Pd2AlPb3 (No. 42) | DFT (PBEsol) | formation enthalpy -0.22 eV per atom
C24H14N2O2Se2 (No. 14) | DFT (PBEsol) (remark: doubtful: it includes the strain energy of another functional's geometry) | formation enthalpy -0.02 eV per atom
CuZnGaSe3 (Cm) | DFT (r2SCAN) | formation enthalpy -0.62 eV per atom
Cd2Hg2SeTe3 (No. 46) | TM (remark: doubtful: it includes the strain energy of another functional's geometry) | formation enthalpy -0.21 eV per atom
HfSn2Se3S3 (No. 146) | HSE06+D3(BJ) (remark: doubtful: it includes the strain energy of another functional's geometry) | formation enthalpy -0.84 eV per atom
Zr5Sb (No. 65) | mBEEF (remark: doubtful: it includes the strain energy of another functional's geometry) | formation enthalpy -0.31 eV per atom
Li2AlGaSe2Te2 (No. 1) | AM05 (remark: doubtful: it includes the strain energy of another functional's geometry) | formation enthalpy -0.75 eV per atom
V2Fe2PtNi3 (I4mm) | DFT (PBEsol) | formation enthalpy -0.20 eV per atom
ordered Si2.5Ge1.5C (No. 160) | DFT (PBEsol) | formation enthalpy 0.34 eV per atom
Ti2N2O (No. 164) | RPA@r2SCAN | formation enthalpy -1.74 eV per atom
ZnSiO3 (Amm2) | SOGGA | formation enthalpy -2.19 eV per atom [experimental value: ZnSiO3 (phase not stated): formation enthalpy = -1260 kJ/mol (298 K)]
LiMgSc8Ag2Zn4 (No. 10) | WC (remark: doubtful: it includes the strain energy of another functional's geometry) | formation enthalpy -0.24 eV per atom
MnAu4In3 (No. 139) | MACE-MPA-0 (machine-learned potential) | formation enthalpy -0.10 eV per atom
molybdenum monocarbide (No. 194) | MS2 | formation enthalpy 0.17 eV per atom [experimental value: MoC (phase not stated): formation enthalpy = -2 kcal/mol, or -0.0434 eV/atom (298 K)]
Ni3CuAl2 (No. 156) | DFT (r2SCAN) | formation enthalpy -0.17 eV per atom
Au2CuGa (No. 225) | DFT (PBEsol) | formation enthalpy -0.12 eV per atom
Ca2CuGa3Al4 (No. 115) | optB88-vdW | formation enthalpy -0.38 eV per atom
Co3Ga2Ge2 (No. 166) | PET-OMat-S (machine-learned potential) | formation enthalpy -0.24 eV per atom
Pd7LiCu4 (No. 25) | hybrid DFT (HSE06) (remark: doubtful: it includes the strain energy of another functional's geometry) | formation enthalpy -0.21 eV per atom
lutetium disilicide (No. 141) | DFT (LDA) (remark: doubtful: it includes the strain energy of another functional's geometry) | formation enthalpy -0.49 eV per atom
CrMg6 (Fm-3m) | hybrid DFT (HSE06) (remark: not the ground state) | formation enthalpy 0.16 eV per atom
SnZnGe2O6 (No. 146), R3 order with 29% unlike pairs | DFT (r2SCAN) | formation enthalpy -1.50 eV per atom
YTeS (No. 8) | DFT (PBEsol) | formation enthalpy -1.40 eV per atom
ZrPt2Se6 (C2/m) | DFT (LDA) (remark: doubtful: it includes the strain energy of another functional's geometry) | formation enthalpy -0.66 eV per atom
potassium hexafluoropalladate(IV) (No. 225) | DFT (PBEsol) | formation enthalpy -2.13 eV per atom [experimental value: K2PdF6 (P-3m1): formation enthalpy = -2040 kJ/mol (at 298 K, by solution calorimetry)]
TaRh (No. 11) | PET-OMat-S (machine-learned potential) | formation enthalpy -0.47 eV per atom
carbon diselenide (No. 64) | SevenNet-0 (machine-learned potential) (remark: doubtful: it includes the strain energy of another functional's geometry) | formation enthalpy 0.66 eV per atom
As4S2TeSeCl4 (Cm) | rev-vdW-DF2 (remark: doubtful: it relaxed to a cell whose proportions differ from the given one's by over 8%) | formation enthalpy -0.45 eV per atom
Lu3BiO6 (No. 148) | DFT (r2SCAN) | formation enthalpy -3.15 eV per atom
L12 TiPt3 (No. 221) | DFT (r2SCAN) | formation enthalpy -0.92 eV per atom
MgGeP2 (Amm2) | DFT (r2SCAN) | formation enthalpy -0.27 eV per atom
Fe3GaZn2 (No. 123) | DFT (LDA) (remark: doubtful: it relaxed to a cell whose proportions differ from the given one's by over 8%) | formation enthalpy 0.00 eV per atom